Computed values

formula, space group, system, method, remark, result, measured
LiMgAlH6 (lithium magnesium aluminum hydride), P321, -, r2SCAN, -, ion-clamped dielectric constant (r²SCAN) 3.75, -
Sr2CoCrO5 (strontium cobalt chromium oxide), Ima2, -, r2SCAN+U, -, ΔEf -2.4 eV per atom, -
Cs2LiCoC6N6, Fm-3m, -, HSE06, -, calculated band gap Eg 6.8 eV, -
Li4Fe5MoO10 (lithium iron molybdenum oxide), C2, -, r2SCAN+U, -, atomic volume 10 A^3/atom, -
Rb2SiTeO6, P-31c, -, r2SCAN+rVV10, -, bulk modulus 83 GPa, -
Eu2O6S, C2/c, -, r2SCAN, the magnetic order is undecided, magnetization M 1.3 Bohr magnetons per atom, -
Na6BiH2Br, Fm-3m, -, HSE06, -, calculated band gap Eg 1.9 eV, -
Ti2Cu3, I4/mmm, -, r2SCAN, -, ΔEf -0.1 eV per atom, formation enthalpy -46.8 kJ/mol (calorimetry)
Y2Fe6Co9Al2, R-3m, transition: Curie, "PBE force theorem, mean field", -, mean-field TC from force-theorem exchange parameters 1392 K, -
LaNiO3H, Pmc2_1, -, r2SCAN+U, -, largest atomic magnetic moment 1.64 μ_B; magnetic polarization J 0.00 T; energy of the lowest non-ferromagnetic order relative to the ferromagnetic state -77 meV per magnetic atom, -
NiNa4OF4, P4/nmm, -, r2SCAN+U, -, ΔEf -2.6 eV per atom, -
Rb2UHfSe6 (rubidium uranium hafnium selenide), Fm-3m, nonmagnetic calculation, r2SCAN+rVV10, -, atomic volume 30 A^3/atom, -
GdZnIn intermetallic, P6_3mc, -, r2SCAN, -, ΔEf -0.6 eV per atom, -
Cs5GdO3Te, Cm, -, PBE, -, crystal density 4.28 g cm⁻³; energy relative to the most stable decomposition products 81 meV per atom; cohesive energy per atom 3.46 eV per atom, -
K2NiF5 (potassium nickel fluoride), Pbam, -, r2SCAN+U, -, crystal density 3.29 g cm⁻³; energy relative to the most stable decomposition products 34 meV per atom, -
TlBeF3, Pnma, -, HSE06, -, calculated minimum direct band gap 5.69 eV, -
Li2CoSnO4 (lithium cobalt tin oxide), P2/m, -, r2SCAN+U, -, atomic volume 10 A^3/atom, -
AgAuF6 (silver gold fluoride), R-3, -, r2SCAN, -, ΔEf -1.2 eV per atom, -
EuSiO3, Pm-3m, -, PBE, -, atomic volume 10 A^3/atom, -
YNiAl, P-62m, -, r2SCAN, -, bulk modulus 99 GPa, -
Th2Ta6O19 (thorium tantalum oxide), P6_3/m, nonmagnetic calculation, r2SCAN, -, calculated band gap Eg 3.8 eV, -
CsK2P, P63mc, -, r2SCAN, -, atomic volume 39 A^3/atom, -
AcNpO4 (actinium neptunium oxide), P2_1/c, -, r2SCAN, -, modulus of rigidity (G) 57 GPa; Young's modulus 147 GPa, -
CuB3Se5, P1, -, r2SCAN, -, atomic volume 17 A^3/atom, -
TlI (thallium iodide), I4_1/a, -, r2SCAN+rVV10, -, calculated band gap Eg 2.6 eV, TlI (Cmcm): band gap 2.79 eV
SnRa2Br3Cl3, P31m, -, HSEsol, -, calculated minimum direct band gap 4.74 eV; bandgap calculated with spin–orbit coupling (SOC) 4.29 eV; crystal density 5.49 g cm⁻³; energy relative to the most stable decomposition products 26 meV per atom, -
CaVSi2O6, C2/c, -, HSE06, -, ΔEf -3.0 eV per atom, -
YMnAl intermetallic, Amm2, -, r2SCAN, -, magnetization M 0.3 Bohr magnetons per atom, -
MgCu4Sn intermetallic, F-43m, -, PBE, -, ΔEf -0.1 eV per atom, -
NiAuSnBi intermetallic, P3m1, -, r2SCAN, -, ΔEf -0.1 eV per atom, -
Li3MnFe2F12 (lithium manganese iron fluoride), I4_1md, transition: Néel, r2SCAN+U fit to orders, -, mean-field Néel temperature T_N from energy mapping 159 K; Weiss constant from a fit to ordered spin states -160 K; spin-wave bandwidth from exchange constants fitted to magnetic orderings 20 meV; magnon velocity vm by energy-mapping analysis 5.6 km/s, -
RhZnSi, Pnma, no spin, r2SCAN, -, crystal density 7.58 g cm⁻³; cohesive energy per atom 4.36 eV per atom; density of states at the Fermi level 0.25 per eV per atom, -